DFT results

| Crystal | Space group | Case | Functional | Remark | Result | expt. |
|---|---|---|---|---|---|---|
| Cs2CuO2 | I4/mmm | - | rev-vdW-DF2 | the magnetic order is undecided | net spin moment 0.20 μB per atom | - |
| BaCu2O2 | I41/amd | - | PBE0 | - | volume 16.6 Å³/atom | volume 16.48 Å³/atom (diffraction) |
| CuZn2AlSe4 | I-42m | - | DFT-HSE06 | - | calculated direct band gap 2.19 eV; calculated fundamental gap including spin–orbit effects 2.13 eV; D_calc 4.95 g/cm³; formation energy with respect to competing phases 1 meV/atom | - |
| Li2NiMn(PO4)2 | Pmc21 | - | r2SCAN+U, with HSE06's ε∞ | - | static relative permittivity 8.2 | - |
| In6S7 | P21/m | - | DFT-r2SCAN | - | formation energy -0.71 eV atom⁻¹ | - |
| NdCdSn | I4/mmm | - | DFT-r2SCAN | - | volume 27.1 Å³/atom | - |
| Ca3Ga2Ge4O14 | C2 | - | DFT-HSE06 | - | calculated direct band gap 5.08 eV | - |
| PdSe | P42/m | - | r2SCAN+rVV10 | - | hyperbolic bandwidth 0.00 eV; CIELAB chroma 2; lightness L* 74; a* 2; CIELAB yellow-blue coordinate b* 0.0; α_sol (flat surface) 51 % | - |
| InSb2Te4 | R-3m | - | Meep, on r2SCAN+rVV10 | - | wire-grid polarizer extinction ratio at 193 nm 11.3 dB; wire-grid polarizer transmittance at 193 nm 23 % | - |
| SrTa2N3 | P63/mcm | (10-10) surface plane | DFT-r2SCAN | - | γ_surf 0.65 J/m^2 | - |
| Cu2HgSiSe2S2 | C2 | - | r2SCAN's bands fitted to HSE06's (with spin-orbit coupling) | - | HSE06 band gap of the underlying bands, including spin–orbit coupling 1.19 eV | - |
| wurtzite ZnS | P63mc | - | DFT-r2SCAN | - | highest principal lattice thermal conductivity (LTC) at 300 K from an r2SCAN phonon BTE calculation 37.89 W/m·K | - |
| ZrAl4C4 | P-3m1 | - | G0W0@r2SCAN | - | inelastic lifetime τ of 2 eV electrons in the G0W0 approximation 9.0 fs; λ_IMFP of electrons at an energy of 2 eV (G0W0) 4.8 nm; λ_IMFP of electrons at an energy of 5 eV (G0W0) 1.3 nm; hot-hole lifetime at 2 eV (G0W0) 3.8 fs; hot-hole inelastic mean free path λh at 2 eV from one-shot GW 1.4 nm | - |
| Ag2CdSiTe4 | I-4 | temperature: 600, bands: hse06, carriers: electrons, doping: 19 | perturbation theory (r2SCAN) | - | clamped-ion permittivity ε∞ used for AMSET transport calculations 9.1 | - |
| chalcopyrite AgAlSe2 | I-42d | - | PBEsol, with the gap widened to HSE06's | - | high-frequency dielectric constant with the band gap corrected to the HSE06 value 5.9; ε_static (Eg widened to the HSE06 value) 8.4 | - |
| Cu2InBSe4 | I-42m | - | r2SCAN, at 300 K with vibrations | - | r2SCAN volume at 300 K including vibrational effects 20.61 Å³/atom | - |
| ErPdIn | P-62m | (10-11) surface | DFT-r2SCAN | - | γ_surf 1.28 J/m^2 | - |
| parkerite-type Ni3Bi2Se2 | - | - | r2SCAN+rVV10 | - | current spin polarisation (positive for majority spin) 0.00 %; √⟨v_F²⟩ 5.52 10⁵ m/s; minimum plasma frequency over all directions 3.12 eV; ρλ 22.7 10⁻¹⁶ Ω m²; product of bulk resistivity and mean free path along the most favourable axis 18.2 10⁻¹⁶ Ω m²; resistivity–mean free path product along the least favorable axis 30.6 10⁻¹⁶ Ω m² | - |
| tavorite-type Fe(SO4)F | C2/c | - | r2SCAN+U | - | modulus of rigidity (G) 45 GPa; elastic modulus 109 GPa | - |
| Sr2Ca3Bi4 | P21/c | - | r2SCAN+rVV10 | - | calculated direct band gap 0.16 eV | - |
| Ho2C2Te | C2/m | temperature: 300, grain: 20 | DFT-r2SCAN | without scattering by electrons; metallic, and in good metals electrons carry most of the heat; the lattice part leaves out scattering by electrons, so may be too high | highest principal lattice thermal conductivity (LTC) at 300 K from an r2SCAN phonon BTE calculation 7.54 W/m·K; isotopically pure average lattice thermal conductivity at 300 K (r2SCAN, BTE) 6.85 W/m·K; BTE-calculated LTC along the a axis at 300 K using r2SCAN 6.00 W/m·K; lattice contribution to the thermal conductivity along b at 300 K (Boltzmann transport, r2SCAN meta-GGA) 7.54 W/m·K; r2SCAN BTE lattice thermal conductivity along c at 300 K 6.50 W/m·K | - |
| NbSeSCl2 | P-1 | - | DFT-HSE06 | - | calculated energy band gap 2.27 eV | - |
| In2AlAs3 | Imm2 | - | r2SCAN+rVV10 | - | formation energy -0.44 eV atom⁻¹ | - |
| Al2BiAs | I-42d | - | r2SCAN+rVV10 | - | volume 26.8 Å³/atom | - |